First-principles data

With r2SCAN, we obtain for K substituting for Cs in tetragonal CsO2 (space group I4/mmm) (1 in 8) an energy of substitution of 0.16 eV.
With HSE06, we obtain for KNa2VSe4(100) (space group I-42m, No. 121) (7.5 Å film) a calculated electronic band gap of 2.19 eV.
Calculations on CaAl2Te4 (space group I422) with mTASK yield an electron effective mass of 0.32 m0.
With PBEsol, we obtain for Hf2Co3Al(10-10) (space group P6_3/mmc, No. 194) (13.0 Å film) an E_surf of 2.71 J/m².
Calculations on the (100) surface of LuCuAs2 (space group P4/nmm) (3.8 Å film) with PBEsol yield a calculated electronic band gap of 0.00 eV.
Calculations on a (10-11) film of Rb2HfCl6 (about 12 Å thick ({111} on the underlying cubic axes), with K for the outermost Rb) with PBEsol yield an average distance from each atom to its closest neighbor of 2.618 Å and a separation of the outermost nuclei along the surface normal of 8.608 Å.
With MACE-MPA-0 (machine-learned potential), we obtain for HfSnGe2O8(010) (space group Imm2, No. 44) (9.9 Å film) an E_surf of 0.89 J/m².
Calculations on the point defect Sc(Li) (site 1 of 2) in hexagonal LiO (space group P6_3/mmc, No. 194) (1 in 16) with HSE06 yield a calculated width of the largest electronic gap close to EF of 2.333 eV, a calculated HOMO-LUMO energy gap ΔEHL of 2.333 eV, a cell spin magnetic moment of 2 μ_B and a largest on-site spin moment of 0.619 μ_B. As measured, undoped LiO (P63/mmc) has an optical gap of 3.0 eV (powder, 295 K, UV/Vis diffuse reflectance).
Calculations on Ag5ZnSb (space group P4/mmm) with r2SCAN yield a stiffness matrix element C33 of 99.33 GPa, a stiffness matrix element C44 of 36.59 GPa and a Voigt-Reuss-Hill Poisson ratio ν_VRH of 0.396.
With r²SCAN+D4, we obtain for CdHg4SSe4 (space group Imm2) a mean atomic volume of 28.4 Å3/atom.
With mBEEF, we obtain for the point defect Ni(Pt)^{×} (next to 7 Al and 1 Ni) in Pt3NiCuAl7 (space group Amm2, No. 38) (24-atom cell, from the pure elements) (remark: doubtful: it includes the strain energy of another functional's geometry) an E_form of 1.67 eV.
Calculations on Al substituting for In (6-fold site) in brownmillerite Sr2In2O5 (space group Ima2) (1 in 8) with r2SCAN yield an energy of substitution of -3.35 eV.